Simulation summary

Compound	Space group	Case	Functional	Result	experimental value
MoWIr6Ge8	R3	external pressure of 16 GPa	LDA	N(E) within ~0.4 eV of EF 0.527 states/eV per atom	-
ScBiO2	R-3m	in the LuBiO2 lattice	SCAN	N(E) within ~0.2 eV of EF 0.110 states/eV per atom	-
C3H9Br2IS	C2/c	external pressure of 4 GPa	HSE06	volume per atom 12.4 Å³/atom	C3H9Br2IS (C2/c) at ambient pressure: volume = 15.46 Å³/atom (293 K, diffraction)
titania	P41212	-	LDA	calculated bandgap 3.27 eV	TiO2 (phase not stated): band gap = 3.2 eV (bulk)
NaHg2GaS4	I-42m	(001) biaxial strain, ε = +1.5%	DD-r2SCANH	calculated bandgap 1.77 eV	-
Co2Pd5Ni5	C2/m	-	HSE06	calculated bandgap 0.00 eV	-
WN	Pnma	-	SG4	volume per atom 10.0 Å³/atom	WN (P-6m2): volume = 10.23 Å³/atom (diffraction)
MoPO5	C2/c	external pressure of 6 GPa	HSE06	highest spin magnetic moment among all atomic sites 0.873 Bohr magnetons	-